Simulation summary

Crystal	Symmetry	System	measured	Functional	Remark	Result
In2AlGa3As4Sb2	P1	-	-	r2SCAN	-	Ga–neighbour distance averaged over the 4 closest atoms 2.540 Å
Cs2BaThS4	P2/m	As_S center (next to 1 Th), 12.5% As doping	-	r2SCAN	-	lattice constant a 7.868 Å; b-axis length 4.373 Å; lattice parameter c 8.547 Å; mean nearest-neighbor distance d_NN of the dopant site 2.989 Å; per-atom volume change ΔV/V_0 2.048 %
BaSi2	P6/mmm	Cu_Si center, site fraction 1/24	-	r2SCAN+SOC	doubtful: the cells may differ in a second way, such as a distortion that only some of them made, so their differences needn't come from the stated change	density of states N(E) averaged over approximately E_F ± 0.4 eV 0.437 states/eV per atom
Rh3Cu	R-3m	(11-20) surface, thickness t = 6.7 Å	-	PBEsol	-	calculated energy band gap 0.00 eV
SiP	P-3m1	neutral Si vacancy, 36-atom cell	undoped SiP (Cmc21): band gap 1.71 eV	r2SCAN+D3(BJ)	-	calculated maximum bandgap in the neighbourhood of the Fermi energy 0.557 eV; calculated energy gap between occupied and unoccupied states 0.000 eV
MnGa4	R-3m	Pd_Mn center, site fraction 1/6	-	r2SCAN	doubtful	substitution energy 0.98 eV
BaSr2Zn	P4mm	neutral V_Sr center (12-fold site), supercell size: 32 atoms	-	PBEsol	-	density of states N(E) averaged over approximately E_F ± 0.4 eV 1.087 states/eV per atom
HfZrVS6	Cm	-	-	HSEsol	-	highest spin magnetic moment among all atomic sites 1.079 μ_B
Sc3RhCo2	P4/mmm	(101) surface, thickness t = 11.8 Å	-	PBEsol	-	magnetic moment per atom 0.11 μB per atom
HfZrNb2Sn2	I4mm	(100) surface, thickness t = 6.0 Å	-	r2SCAN	-	nearest-neighbor distance averaged over all atoms 2.859 Å; distance between the top and bottom atomic planes of the slab 4.361 Å; closest atom–atom distance 2.669 Å
BeHgZn2S4	R3m	Cd_Zn center (site 2 of 2), site fraction 1/8	-	HSE06	-	calculated maximum bandgap in the neighbourhood of the Fermi energy 1.998 eV; calculated energy gap between occupied and unoccupied states 1.998 eV
ZrAg2	I4/mmm	(100) surface, thickness t = 5.3 Å	-	HSEsol	-	calculated energy band gap 0.00 eV